Calculated properties

- vacancy-ordered double perovskite Cs2PtCl6 [Fm-3m]: HSE06 computed smallest direct band-gap energy E<sub>g</sub>,dir 3.42 eV; vs experiment: optical gap 2.16 eV (powder)
- S<sub>2</sub>O<sub>7</sub>I<sub>6</sub>Cl<sub>4</sub> [#1]: HSE06 computed smallest direct band-gap energy E<sub>g</sub>,dir 2.41 eV
- CsTaS3 [P63mc]: HSE06 computed smallest direct band-gap energy E<sub>g</sub>,dir 1.06 eV
- Pd2P2O7 [P-31m]: HSE06 computed smallest direct band-gap energy E<sub>g</sub>,dir 3.19 eV
- KPt2Se3 [R-3m]: HSE06 computed smallest direct band-gap energy E<sub>g</sub>,dir 1.62 eV
- K<sub>2</sub>HgF<sub>6</sub> (potassium mercury fluoride) [#225]: PBE computed smallest direct band-gap energy E<sub>g</sub>,dir 0.64 eV
- AgCr<sub>2</sub>Se<sub>3</sub>Cl [#46]: r²SCAN computed smallest direct band-gap energy E<sub>g</sub>,dir 0.75 eV
- MnTcBr6 [P312]: r2SCAN+U+rVV10 computed smallest direct band-gap energy E<sub>g</sub>,dir 1.39 eV
- Mg<sub>6</sub>PtO<sub>8</sub> (magnesium platinum oxide) [#65]: HSE06 computed smallest direct band-gap energy E<sub>g</sub>,dir 4.25 eV
- CoB2O3F2 [R3]: r2SCAN+U+rVV10 computed smallest direct band-gap energy E<sub>g</sub>,dir 4.29 eV
- K<sub>2</sub>ZnO<sub>2</sub> (potassium zinc oxide) [#72]: HSE06 computed smallest direct band-gap energy E<sub>g</sub>,dir 3.72 eV
- CaY<sub>2</sub>HfO<sub>6</sub> (calcium yttrium hafnium oxide) [#8]: HSE06 computed smallest direct band-gap energy E<sub>g</sub>,dir 5.36 eV, theoretical density 5.97 g/cm3, energy relative to competing phases 100 meV per atom
- Ba2AgBSe4 [Fddd]: HSE06 computed smallest direct band-gap energy E<sub>g</sub>,dir 2.84 eV
- Li<sub>2</sub>BaTiO<sub>4</sub> (lithium barium titanium oxide) [#121]: HSE06 computed smallest direct band-gap energy E<sub>g</sub>,dir 6.26 eV
- NiFeF<sub>6</sub> (nickel iron fluoride) [#2]: r2SCAN+U computed smallest direct band-gap energy E<sub>g</sub>,dir 0.86 eV
- AgVF<sub>7</sub> (silver vanadium fluoride) [#66]: r2SCAN+U computed smallest direct band-gap energy E<sub>g</sub>,dir 0.68 eV
- TlCdBr<sub>3</sub> (thallium cadmium bromide) [#62]: HSE06 computed smallest direct band-gap energy E<sub>g</sub>,dir 3.63 eV
- CsSbB<sub>2</sub>O<sub>6</sub> [#9]: HSE06 computed smallest direct band-gap energy E<sub>g</sub>,dir 5.08 eV
- Na2TiO3 [C2/m]: HSE06 computed smallest direct band-gap energy E<sub>g</sub>,dir 4.97 eV
- BeSe (beryllium selenide) [#160]: HSEsol computed smallest direct band-gap energy E<sub>g</sub>,dir 5.08 eV, theoretical density 4.36 g/cm3; vs experiment: BeSe (sphalerite, F-43m): density 4.315 g/cm³; BeSe (zincblende, F-43m): smallest direct gap 5.5 eV (direct gap at zone centre)
- In<sub>2</sub>V<sub>2</sub>O<sub>7</sub> (indium vanadium oxide) [#5]: r2SCAN+U computed smallest direct band-gap energy E<sub>g</sub>,dir 0.58 eV
- CsOsO<sub>3</sub> (cesium osmium oxide) [#187]: r²SCAN computed smallest direct band-gap energy E<sub>g</sub>,dir 1.11 eV
- bismoclite (BiOCl) [#129]: HSE06 computed smallest direct band-gap energy E<sub>g</sub>,dir 4.28 eV, theoretical density 7.26 g/cm3, energy relative to competing phases -71 meV per atom; vs experiment: smallest direct gap 3.5 eV (298 K, optical absorption), density 7.72 g/cm³ (bismoclite)
- Pt2SeI2 [I-4m2]: HSE06 computed smallest direct band-gap energy E<sub>g</sub>,dir 1.77 eV
- Tl<sub>2</sub>NiF<sub>4</sub> (thallium nickel fluoride) [#139]: HSE06 computed smallest direct band-gap energy E<sub>g</sub>,dir 4.54 eV
- NaSnN (sodium tin nitride) [#186]: HSE06 computed smallest direct band-gap energy E<sub>g</sub>,dir 2.10 eV
- RbAlMo<sub>2</sub>O<sub>8</sub> (rubidium aluminum molybdenum oxide) [#164]: r²SCAN computed smallest direct band-gap energy E<sub>g</sub>,dir 4.37 eV
- Tl<sub>2</sub>TiWO<sub>6</sub> (thallium titanium tungsten oxide) [#160]: HSE06 computed smallest direct band-gap energy E<sub>g</sub>,dir 2.72 eV, theoretical density 9.01 g/cm3, energy relative to competing phases 180 meV per atom
- ordered Hf<sub>0.5</sub>Zr<sub>0.5</sub>I<sub>2</sub> [#11]: HSE06 computed smallest direct band-gap energy E<sub>g</sub>,dir 0.78 eV
- ScMoF6 [Fm-3m]: HSE06 computed smallest direct band-gap energy E<sub>g</sub>,dir 4.08 eV
- Na<sub>3</sub>NbS<sub>4</sub> (sodium niobium sulfide) [#217]: PBE computed smallest direct band-gap energy E<sub>g</sub>,dir 1.83 eV
- RbB<sub>2</sub>F<sub>7</sub> [#5]: r2SCAN0 computed smallest direct band-gap energy E<sub>g</sub>,dir 11.41 eV, theoretical density 2.09 g/cm3, energy relative to competing phases 16 meV per atom